rock-salt RbCl (Fm-3m): calculated and measured properties

Volume. Calculations give 36.17 Å³/atom with r2SCAN, 32.42 Å³/atom with LDA, 35.08 Å³/atom with r²SCAN+rVV10, 38.22 Å³/atom with B3LYP, 35.75 Å³/atom with PET-OMat-S+D3(BJ) (machine-learned potential), 35.24 Å³/atom with optB86b-vdW, 36.14 Å³/atom with r²SCAN+rVV10, at 300 K with vibrations, 35.02 Å³/atom with PBEsol, 36.01 Å³/atom with MS2, 36.9 Å³/atom with HSE06, 37.43 Å³/atom with revPBE+D3(BJ), 37.58 Å³/atom with PBE, 36.84 Å³/atom with PBE0 and 34.37 Å³/atom with HSE06+D3. Measurements give 35.60 Å³/atom (diffraction) and 35.63 Å³/atom (diffraction).

Band gap. Calculations give 5.55 eV with r2SCAN, 8.94 eV with DD-RSH-CAM with spin-orbit coupling, on the r²SCAN+rVV10 structure, 4.84 eV with PBE, 8.32 eV with G0W0 from r²SCAN, on the r²SCAN+rVV10 structure, 9.76 eV with GLLB-SC, 6.27 eV with HSE06, 6.62 eV with B3LYP, on the r²SCAN+rVV10 structure, 7.71 eV with GW (G0W0 from LDA), 8.67 eV with DD-r²SCANH with spin-orbit coupling, on the r²SCAN+rVV10 structure, 7.81 eV with GW (G0W0 from PBEsol), 4.85 eV with LDA, 8.68 eV with evGW0, 4.89 eV with PBEsol and 7.10 eV with PBE0@PBE. In the lab it is 8.35 eV (NaCl structure).

TO phonon. Calculations give 106 cm⁻¹ with PBE0, 102 cm⁻¹ with PBE, 132 cm⁻¹ with LDA, 132 cm⁻¹ with LAK, 116 cm⁻¹ with HSEsol, 115 cm⁻¹ with vdW-DF-cx, 119 cm⁻¹ with PET-MAD, harmonic, on a structure that the potential relaxed and DFT didn't, 117 cm⁻¹ with r2SCAN, 99.1 cm⁻¹ with AM05, 123 cm⁻¹ with optB86b-vdW, 113 cm⁻¹ with PBEsol, 106 cm⁻¹ with HSE06, 117 cm⁻¹ with r²SCANh and 125 cm⁻¹ with vdW-DF3-opt2. Measurements give 116 cm⁻¹ (infrared reflectivity oscillator fit).

Formation energy. Calculations give -2.245 eV/atom with RPA@r²SCAN, -2.253 eV/atom with r²SCAN+D4, -1.99 eV/atom with PBE, -2.074 eV/atom with HSE06, -2.14 eV/atom with rVV10, -2.218 eV/atom with r2SCAN, -2.089 eV/atom with PBE0, -2.089 eV/atom with HSEsol, -2.075 eV/atom with MS2, -1.981 eV/atom with PBEsol, -2.208 eV/atom with optB88-vdW, -2.045 eV/atom with MACE-MPA-0 (machine-learned potential), -2.251 eV/atom with r²SCAN0 and -2.118 eV/atom with LDA. In the lab it is -435.4 kJ/mol, or -2.256 eV/atom (formation enthalpy, 298 K) and -430.5 kJ/mol, or -2.231 eV/atom (formation enthalpy, 298 K).

C12. Calculations give 5.42 GPa with PBE, 5.67 GPa with PET-OMat-S (machine-learned potential), 4.59 GPa with PBE+D3(BJ), 4.3 GPa with vdW-DF3-opt2, 5.2 GPa with r²SCAN0, 4.97 GPa with r2SCAN, 5.97 GPa with LDA, 4.2 GPa with optB86b-vdW, 5.6 GPa with HSE06, 4.8 GPa with BEEF-vdW, 5.4 GPa with PBEsol, 4.36 GPa with PBE+D3, 5.5 GPa with PBE0 and 4.6 GPa with r²SCAN+D3(BJ). Measurements give 6.3 GPa (295 K), 6.47 GPa (295 K), 6.2 GPa (cubic, 298 K) and 6.15 GPa (NaCl structure, single crystal, 298 K, adiabatic, ultrasonic).

Static dielectric constant. Calculations give 5.087 with PBE+D3(BJ), 5.37 with HSE06, 5.36 with PBE0, 4.833 with LDA, 5.32 with revPBE+D3, 5.309 with PBEsol, 5.68 with PBE, 6.77 with revPBE, 4.63 with r²SCAN+D3, 5.92 with BLYP, 4.823 with r2SCAN, 4.73 with r²SCAN+D4, 4.8 with r²SCANh and 5.14 with PBE+D3. Experiment gives 5 (at 2 MHz) and 5.2 (NaCl type).